crystal, space group, system, theory, remark, result, observed
Sc₂PN, P4/mmm, 4.5 GPa, HSE12, -, lowest zone-centre optic mode frequency (negative when imaginary) -192.6 cm-1, -
AgInGa₄S₄Se₄, P4̄2m, applied [110]–[001] shear of +2.25%, PBEsol, -, lowest zone-centre optic mode frequency (negative when imaginary) 39.91 cm-1, -
Ga3BN2P2, P-4m2, on the lattice of Al3BN2P2, PBEsol, -, lowest zone-centre optic mode frequency (negative when imaginary) 111.1 cm-1, -
RhCu₂Ga, P4/mmm, uniaxial [110] strain of +3%, SevenNet-0 (machine-learned potential), -, lowest zone-centre optic mode frequency (negative when imaginary) 108.2 cm-1, -
Mg3Zn2Se2Te3, R3m, +2% biaxial strain in the (10-10) plane, PBEsol, -, lowest zone-centre optic mode frequency (negative when imaginary) 26.33 cm-1, -
rock-salt TiC, Fm-3m, -1.5% uniaxial strain along [001], PBEsol, -, lowest zone-centre optic mode frequency (negative when imaginary) 534.4 cm-1; phonon-limited basal-plane resistivity at room temperature 12.10 μΩ cm; phonon-limited resistivity along the c axis at room temperature 11.52 μΩ cm; electron-phonon coupling parameter 0.193; mean free path of electrons at room temperature 22.57 nm, "unstrained TiC (NaCl type, Fm-3m): resistivity = 50 μΩ cm, resistivity = 52 μΩ cm (298 K)"
Cd₄Zn₃S₆Se, R3m, +0.5% isotropic strain within the (0001) plane, r²SCAN, -, lowest zone-centre optic mode frequency (negative when imaginary) 24.37 cm-1, -
Zr₈Pt₂AgAu, I4/mmm, -2.4% isotropic strain within the (100) plane, PBEsol, -, lowest zone-centre optic mode frequency (negative when imaginary) 15.47 cm-1, -
Hf4SnPN2, P-6m2, -, HSE06, -, lowest zone-centre optic mode frequency (negative when imaginary) 71.38 cm-1, -
Sr₆S₅Se, C2/m, "(001) in-plane biaxial strain of +2.25%, no out-of-plane cell relaxation", MACE-MPA-0 (machine-learned potential), -, lowest zone-centre optic mode frequency (negative when imaginary) 81.92 cm-1, -
B-V₂O₅, C2/c, applied [001]–[010] shear of +1.5%, PBEsol, -, lowest zone-centre optic mode frequency (negative when imaginary) 113.0 cm-1; average ε_∞ 9.130; n_∞ (orientational average) 3.022, "unstrained V2O5 (Pmmn): electronic permittivity = 4, refractive index = 2.42"
Bi₃FeO, Pm3̄m, constrained to the Bi₃GaO lattice, MACE-MPA-0 (machine-learned potential), -, lowest zone-centre optic mode frequency (negative when imaginary) -153.1 cm-1, -
Ruddlesden-Popper Sr2TiO4, I4/mmm, -, PBEsol, -, lowest zone-centre optic mode frequency (negative when imaginary) 113.7 cm-1; directionally averaged lattice thermal conductivity κ_L at room temperature 5.540 W/(m K); phonon thermal conductivity κ_ph in the plane normal to c at room temperature 5.968 W/(m K); c-axis κ_lat at room temperature 4.682 W/(m K); average lattice thermal conductivity of the isotopically pure crystal at room temperature 5.559 W/(m K), "Sr2TiO4 (I4/mmm): thermal conductivity = 2.9 W/(m K) (film, 200 nm, along c, 295 K, time-domain thermoreflectance)"
chalcopyrite ZnGeAs₂, -, 2 GPa, r²SCAN, -, lowest zone-centre optic mode frequency (negative when imaginary) 72.28 cm-1, -
L12 Pd₃Sn, -, +1.2% isotropic strain within the (001) plane, vdW-DF2, -, lowest zone-centre optic mode frequency (negative when imaginary) 70.22 cm-1, -
PtAg3, Pm-3m, +3% uniaxial strain along [111], r²SCAN, "doubtful: differences from other cells or methods may come from unequal k-meshes, smearings or other settings", lowest zone-centre optic mode frequency (negative when imaginary) 102.0 cm-1, -